[DFT (r2SCAN)] Al2AgSc2 in P4/mbm, No. 127: length of lattice vector a = 6.727 angstrom, lattice parameter c = 4.334 angstrom
[DFT-PBEsol] SrAs2SeS3 in P1, No. 1: bulk modulus B0 = 20 GPa
[DFT (r2SCAN)] Fe4ZrSi2 in P4_2/mnm, No. 136, (001) face, film thickness 3.7 Å: electron work function = 4.69 eV
[vdW-DF2] In3Pd4Mg2 in P-3m1, No. 164: calculated E_gap = 0.00 eV
[DFT (r2SCAN)] ordered In0.875Ga0.125As0.875Sb0.125 in Cm, No. 8, zinc-for-indium substitution (site 1 of 5), 1 out of 14: substitutional energy = 0.61 eV
[r2SCAN+SOC] La4GeSb in P2_1/m, No. 11: cell volume per atom = 32.9 Å³/atom
[DFT (r2SCAN)] Cd5STe4 in I-4m2, (100) surface, 9.0 Å film: ionization potential (IP) = 5.56 eV
[hybrid DFT (HSE06)] BiAg14Au in Amm2, No. 38, neutral silver vacancy (site 2 of 7), simulation box of 32 atoms: density of electronic states g(E) within roughly 0.4 eV on either side of the Fermi level = 0.260 states/eV per atom
[hybrid DFT (HSE06)] CoZr2 in I4/mcm, No. 140: cell volume per atom = 18.3 Å³/atom [expt.: volume 18.62 Å³/atom (diffraction)]
[DFT (r2SCAN)] AgPt2Se3 in P-3m1, No. 164: shear modulus (VRH average) = 21.91 GPa, VRH Young's modulus = 58.86 GPa, elastic tensor component C11 = 124.5 GPa, elastic tensor component C12 = 50.34 GPa, elastic tensor component C13 = 44.45 GPa, elastic tensor component C33 = 66.75 GPa
[hybrid DFT (HSE06)] AlAg in P6_3/m, No. 176, (0001) face, film thickness 9.4 Å: calculated E_gap = 0.00 eV
[DFT (r2SCAN)] ordered Hf0.5Zr0.5WC2 in C2/m, No. 12: length of lattice vector a = 10.57 angstrom, lattice constant b = 3.176 angstrom, lattice parameter c = 5.504 angstrom
[DFT (r2SCAN)] Cu4Ac4O4Se3S in I4mm, No. 107: calculated E_gap = 1.85 eV
[r2SCAN+rVV10] Ti2Co2NiSi4 in P-3m1: formation energy per atom = -0.53 eV/atom
[DFT-PBEsol] Sc4Y in I4/mmm, No. 139: elastic tensor component C33 = 67.35 GPa, elastic tensor component C44 = 34.75 GPa, Poisson's ratio νH in the Hill approximation = 0.295, polycrystalline P-wave velocity = 4.827 km s⁻¹, S-wave velocity of the polycrystalline material = 2.602 km s⁻¹, Debye temperature from elastic wave velocities = 295.8 K
[r2SCAN+rVV10] 1T-HfS2, strontium-for-hafnium substitution, 1 out of 9: length of lattice vector a = 3.709 angstrom, lattice parameter c = 5.729 angstrom, average of the 6 shortest interatomic distances from the doping site = 2.828 angstrom, volume change per atom = 1.675 %
[hybrid DFT (HSE06)] Ni3La3Ge2, (001) thin film, ca. 8 Å thick, in the ordered crystal's own setting, outermost La sites occupied by Sc: electron work function = 4.18 eV
[GAM] Co5Ba2Ge4 in C2/m, No. 12: density of electronic states g(E) within roughly 0.4 eV on either side of the Fermi level = 0.877 states/eV per atom, spin polarization near EF = -32.86 %, maximum local spin moment = 1.455 μB
[hybrid DFT (HSE06)] V4AgTe8 in I-4m2, neutral Te vacancy (4-fold site), 26-atom cell, from the pure elements (remark: doubtful: it includes the strain energy of another functional's geometry): E_form = 1.02 eV
[SOGGA] ordered RbCuS0.5Te0.5 in Amm2, No. 38, antimony-for-sulfur substitution, 1 out of 6: net spin magnetic moment per cell = 0.999 μB, maximum local spin moment = 0.220 μB
[DFT-PBEsol] Na6S2O9 in I4/mmm, No. 139, selenium-for-oxygen substitution (6-fold site), 1 out of 18: median optical excitation energy = 9.859 eV
[AM05] ordered Sn0.6Ge0.4 in Imm2, No. 44: density of electronic states g(E) within roughly 0.4 eV on either side of the Fermi level = 0.104 states/eV per atom
[DFT-PBEsol] Fr2ScAgCl6 in Fm-3m (remark: doubtful): electron effective mass = 6.02 mₑ
[DFT (r2SCAN)] Cu2P in Fm-3m, No. 225: cell volume per atom = 13.5 Å³/atom